- rutile (titanium(IV) oxide), -1.6% [001] uniaxial strain: PBE+D3(BJ)-ATM atomic volume 10.4 Å3/atom [observed: unstrained TiO2 (P42/mnm): volume = 10.39 Å³/atom (300 K, diffraction)]